First-principles data

crystal & symmetry & case & functional & remark & highest optical phonon frequency at Γ [cm^-1] & observed \\
\hline
1T-SnSe2 & - & P = 4 GPa & LDA & without LO-TO splitting & 242 & - \\
Si2GeSn & Pmm2 & shear strain of +3% between the [100] and [001] directions & PBEsol & without LO-TO splitting & 448 & - \\
SiGe & Cm & (010) biaxial strain, ε = +1.6% & Tersoff (force field) & without LO-TO splitting & 499 & Si0.5Ge0.5 (diamond-type random alloy, Fd-3m): highest zone-centre phonon 490 cm⁻¹ (film, 300 K, Raman scattering) \\
SrTiO3 & P4mm & - & AM05 & without LO-TO splitting & 544 & SrTiO3 (cubic perovskite, Pm-3m): highest zone-centre phonon 544 cm⁻¹ (single crystal, 300 K, infrared ellipsometry) \\
rock-salt ScAs & Fm-3m & - & PBEsol & without LO-TO splitting & 249 & - \\
orthorhombic CaBr2 & - & (100) biaxial strain, ε = -1.2% & vdW-DF-cx & without LO-TO splitting & 223 & - \\
α-quartz SiO2 & - & - & PBEsol & without LO-TO splitting & 1140 & highest zone-centre phonon 1157 cm⁻¹ (1.5 K, infrared reflectivity fit) \\
CsHgAs3O6 & R3 & - & PBEsol & without LO-TO splitting & 799 & - \\
Mg2AsCl & P3m1 & +2.4% biaxial strain parallel to (0001), zero out-of-plane strain & PBEsol & without LO-TO splitting & 320 & - \\
NaKTaNbO6 & R3 & - & SevenNet-l3i5 (machine-learned potential) & doubtful; without LO-TO splitting & 898 & - \\
Al3BiAsSb & P3m1 & - & LDA & without LO-TO splitting & 356 & - \\
CdZn3S3Se & Pm & - & Stillinger-Weber (force field) & without LO-TO splitting & 452 & - \\
B1 PbS & - & - & revTPSS & without LO-TO splitting & 77 & highest zone-centre phonon 65 cm⁻¹ (at 300 K) \\
monoclinic InSe & C2/m & +2.25% uniaxial strain along [010], other dimensions held & PBE+D3 & without LO-TO splitting & 209 & unstrained InSe (γ (3R), R3m): highest zone-centre phonon 225 cm⁻¹ (single crystal, A1 nonpolar mode, Raman scattering) \\
TiAl & P4/nmm & -1% axial strain in the [100] direction & MEAM (force field) & without LO-TO splitting & 359 & - \\
Yb2Ti2O7 & Fd-3m & +1.5% biaxial strain in the (001) plane & PBEsol & without LO-TO splitting & 780 & - \\
tetragonal BaTiO3 & P4mm & at 4 GPa & PBEsol & without LO-TO splitting & 505 & BaTiO3 (P4mm) at ambient pressure: highest zone-centre phonon 515 cm⁻¹ (single crystal, Raman) \\
MnVAs2 & P-3m1 & - & PET-OMat-S (machine-learned potential) & without LO-TO splitting & 268 & - \\
Sc2TiAlO6 & P4/mmm & - & SevenNet-l3i5 (machine-learned potential) & without LO-TO splitting & 833 & - \\
B2 RuAl & Pm-3m & -2.4% axial strain in the [110] direction & PET-MAD-S 1.6 (machine-learned potential) & without LO-TO splitting & 346 & - \\
Sr2CP2Cl2 & C2/m & (001) biaxial strain, ε = -2% & PET-OMat-S+D3(BJ) (machine-learned potential) & without LO-TO splitting & 1311 & - \\
MnNi2 & P-3m1 & - & MEAM (force field) & without LO-TO splitting & 256 & - \\
ScGe2TaO6 & Fm-3m & - & SevenNet-l3i5 (machine-learned potential) & without LO-TO splitting & 894 & - \\
hcp Cu & P63/mmc & - & PET-OMat-S (machine-learned potential) & without LO-TO splitting & 245 & - \\
SrBiCuS3 & Cmcm & - & BLYP & without LO-TO splitting & 247 & - \\
RuNiGe2 & Pmc21 & - & PET-OMat-S (machine-learned potential) & without LO-TO splitting & 273 & - \\
ScInN2 & P4/nmm & - & PBE & without LO-TO splitting & 571 & - \\
Al3NiN & Pm-3m & - & PBEsol & without LO-TO splitting & 648 & - \\
AgCuAl2 & P-6m2 & (0001) biaxial strain, ε = -0.5% & PBEsol & without LO-TO splitting & 293 & - \\
Be2Zn2S3Se & P3m1 & - & PBE & without LO-TO splitting & 590 & - \\
InAlSb2 & P-4m2 & +2.4% axial strain in the [001] direction & PBE & without LO-TO splitting & 301 & - \\
NbMoCo6 & P-6m2 & - & PET-OMat-S (machine-learned potential) & without LO-TO splitting & 283 & - \\